ditantalum boride (P-3m1), constrained to the Ta2C lattice by PBEsol => density of states N(E) averaged over approximately EF ± 0.2 eV 0.629 states/eV per atom, average Fermi velocity 4.318 10⁵ m/s, Drude plasma energy ħω_p averaged over directions 5.143 eV, Drude plasma frequency for light polarized in the basal plane 5.558 eV, c-axis Drude plasma frequency 4.191 eV, direction-averaged ρλ 8.886 10⁻¹⁶ Ω m²
Hf3Nb3C4 (P3m1), external pressure of 4 GPa by PBEsol => density of states N(E) averaged over approximately EF ± 0.2 eV 0.562 states/eV per atom
HfTaCN (R3m) by PBEsol => density of states N(E) averaged over approximately EF ± 0.2 eV 0.289 states/eV per atom, average Fermi velocity 7.845 10⁵ m/s
FeCoMnNi (Pmmm), -1% uniaxial deformation along [100] by PBE => density of states N(E) averaged over approximately EF ± 0.2 eV 1.340 states/eV per atom, average Fermi velocity 2.611 10⁵ m/s, spin polarisation of the electronic states near the Fermi level 36.63 %, maximum local spin moment 1.645 μ_B
YZnIn (Imma), +3% uniaxial deformation along [010] by PBE => density of states N(E) averaged over approximately EF ± 0.2 eV 0.797 states/eV per atom, strain energy per atom 4.632 meV atom⁻¹, uniaxial stress (tension positive) 2.634 GPa
SnGeO2S2 (Cmmm) by LDA (remark: doubtful) => density of states N(E) averaged over approximately EF ± 0.2 eV 0.170 states/eV per atom
molybdenum mononitride (P6_3/mmc), ε_biax = -1.6% in the (0001) plane by PBE => density of states N(E) averaged over approximately EF ± 0.2 eV 0.393 states/eV per atom, strain energy per atom 11.86 meV atom⁻¹, half-trace of the in-plane stress tensor (compression negative) -11.83 GPa
L10 CoPt (P4/mmm) by r²SCAN => density of states N(E) averaged over approximately EF ± 0.2 eV 0.735 states/eV per atom, average Fermi velocity 4.696 10⁵ m/s, spin polarisation of the electronic states near the Fermi level -59.57 %, maximum local spin moment 2.140 μ_B; vs measured: ordered moment = 1.7 μB (for Co, on a powder)
B2NAs (C2/m), ε_biax = -2% in the (001) plane by rVV10 (remark: doubtful) => density of states N(E) averaged over approximately EF ± 0.2 eV 0.120 states/eV per atom
HfTaN2 (P4/nmm) by r²SCAN => density of states N(E) averaged over approximately EF ± 0.2 eV 0.311 states/eV per atom
AlZrCN (P4/mmm), ε_biax = +1.5% in the (001) plane, all other strains zero by PBE => density of states N(E) averaged over approximately EF ± 0.2 eV 0.251 states/eV per atom, strain energy per atom 8.605 meV atom⁻¹, half-trace of the in-plane stress tensor (compression negative) 7.835 GPa
Sn3Bi2 (Pn-3m), +4.5% uniaxial strain along [111], other dimensions held by PBEsol (remark: doubtful: the k-mesh, or the interpolation on it, may be too coarse) => density of states N(E) averaged over approximately EF ± 0.2 eV 0.389 states/eV per atom
Ta2SiGe (Pmm2), +1.5% uniaxial strain along [010] by r²SCAN => density of states N(E) averaged over approximately EF ± 0.2 eV 0.330 states/eV per atom, average Fermi velocity 7.398 10⁵ m/s, strain energy per atom 1.967 meV atom⁻¹, uniaxial stress (tension positive) 2.447 GPa
Li2Br3 (R-3c), external pressure of 4 GPa by LDA => density of states N(E) averaged over approximately EF ± 0.2 eV 0.913 states/eV per atom
TaSi4C5 (R3m) by GFN1-xTB (tight binding) => density of states N(E) averaged over approximately EF ± 0.2 eV 0.375 states/eV per atom
Au4Cd (R-3m) by r²SCAN => density of states N(E) averaged over approximately EF ± 0.2 eV 0.283 states/eV per atom
ordered NiGe0.25Si0.75 (R3), ε_biax = +0.5% in the (0001) plane by PW91 => density of states N(E) averaged over approximately EF ± 0.2 eV 0.358 states/eV per atom
Li3As (Pm-3m) by SCAN => density of states N(E) averaged over approximately EF ± 0.2 eV 0.449 states/eV per atom
1T-platinum diselenide by LDA (VWN) => density of states N(E) averaged over approximately EF ± 0.2 eV 0.222 states/eV per atom, average Fermi velocity 3.594 10⁵ m/s
NiTi2S2Se2 (Cm), -2% uniaxial deformation along [100] by GFN1-xTB (tight binding) (remark: doubtful: it relaxed to a cell whose proportions differ from the given one's by over 8%) => density of states N(E) averaged over approximately EF ± 0.2 eV 1.741 states/eV per atom, strain energy per atom 0.920 meV atom⁻¹, uniaxial stress (tension positive) -1.146 GPa
ZrV (Cmmm) by PBE (remark: not the ground state) => density of states N(E) averaged over approximately EF ± 0.2 eV 1.722 states/eV per atom, average Fermi velocity 3.345 10⁵ m/s, spin polarisation of the electronic states near the Fermi level -9.84 %, maximum local spin moment 0.808 μ_B
FeBiI (Pmn2_1), -2.25% uniaxial deformation along [001] by PBEsol => density of states N(E) averaged over approximately EF ± 0.2 eV 0.837 states/eV per atom, spin polarisation of the electronic states near the Fermi level -48.21 %, maximum local spin moment 1.763 μ_B
Zr3Sn (Fm-3m), +1.5% uniaxial deformation along [111] by PBEsol => density of states N(E) averaged over approximately EF ± 0.2 eV 1.464 states/eV per atom, average Fermi velocity 2.213 10⁵ m/s, strain energy per atom 2.079 meV atom⁻¹, uniaxial stress (tension positive) 2.012 GPa
LiNbO3-type manganese metastannate by PBEsol (remark: doubtful) => density of states N(E) averaged over approximately EF ± 0.2 eV 0.089 states/eV per atom